Simulation summary

compound & symmetry & theory & remark & result & expt. \\
\hline
TaMoCN & Pmm2 & r²SCAN & doubtful & total EPC strength λ 0.078; electron mean free path (EMFP) at room temperature 37.15 nm & - \\
monoclinic hafnium oxide & - & PBEsol & - & static relative permittivity 18.2 & static permittivity = 18 (monoclinic, 298 K, approximate) \\
lithium tetraselenophosphate & P$\bar{4}$3m, No. 215 & PBEsol & without LO-TO splitting & top zone-centre optical mode 462 cm-1 & - \\
RbCu2VS4 & Ama2 & HSE06 & - & cell volume per atom 23.8 Å³/atom & volume = 22.71 Å³/atom (293 K, diffraction) \\
CaMgZn$_{2}$In & I$\bar{4}$m2, No. 119 & r2SCAN+D4 & - & cell volume per atom 21.9 Å³/atom & - \\
Hf4S5Te3 & Pm & rVV10 & without LO-TO splitting & top zone-centre optical mode 300 cm-1 & - \\
Mn$_{2}$CoAl & F$\bar{4}$3m, No. 216 & WC & - & maximum atom-resolved spin moment 2.836 μ_B & - \\
SnReS3Se & P3m1 & r2SCAN+D3(BJ)+SOC & - & electronic density of states near the Fermi level (within about 0.2 eV) 0.356 states/eV per atom & - \\